Computed values

Formula  Symmetry  System  measured  Method  Result
LaPd4B  P6/mmm  (10-10) surface  -  r²SCAN  surface energy 1.46 J/m²
antifluorite Li2S  Fm-3m  -  density = 1.64 g/cm³ (cubic, 298 K), cohesive energy = 3.59 eV per atom (heats of formation)  r²SCAN  density 1.66 g/cm³; energy above competing phases -790 meV/atom; cohesive energy 3.54 eV/atom
Bi2Sc3Hf4N6  P-3m1  -  -  r²SCAN  formation energy -1.68 eV per atom
ordered In$_{0.5}$Ga$_{0.5}$Te  R3m, no. 160  -  -  r²SCAN  formation energy -0.44 eV per atom
TlAgCd2As2S6  I-42m  -  -  r²SCAN+rVV10  formation energy -0.41 eV per atom
Ta3Co2PtAu  Cmmm  -  -  r²SCAN  net magnetic moment 0.00 μB per atom
BeCN$_{2}$  Cmc2$_{1}$, no. 36  -  -  r²SCAN+rVV10  density 2.72 g/cm³; energy above competing phases -106 meV/atom; cohesive energy 5.94 eV/atom
NaSn$_{8}$Ge$_{22}$MoTe$_{32}$  Cm, no. 8  -  -  r²SCAN+rVV10  largest atomic moment 2.26 μB; magnetisation 0.02 T; size of the spin polarisation at Fermi level 75 %; lead of parallel spins over the best other order 5 meV per magnetic atom
ordered In$_{0.5}$Ga$_{0.5}$N  P3m1, no. 156  -  -  r²SCAN  bulk modulus 161 GPa
CdBeSe$_{2}$  Pna2$_{1}$, no. 33  -  -  r²SCAN  shear modulus 29 GPa; Young's modulus 76 GPa
Ba$_{2}$Ca$_{13}$Pt$_{6}$In$_{3}$  C2/m, no. 12  -  -  r²SCAN  net magnetic moment 0.00 μB per atom
ilmenite-type calcium metastannate  -  -  band gap = 4.4 eV (powder, optical absorption)  HSE  calculated least direct gap 5.08 eV; calculated band gap with spin-orbit coupling 4.80 eV
MnFe$_{3}$CoAs$_{4}$  Cm, no. 8  -  -  r²SCAN  bulk modulus 71 GPa
Pt$_{2}$Zn  Pnma, no. 62  -  -  r²SCAN  volume 14.6 Å³ per atom
KRaZrSbO6  P4/nmm  -  -  r²SCAN  net magnetic moment 0.00 μB per atom
Ag23PbCdO4(PO4)7  P1  -  -  r²SCANh  volume 13.8 Å³ per atom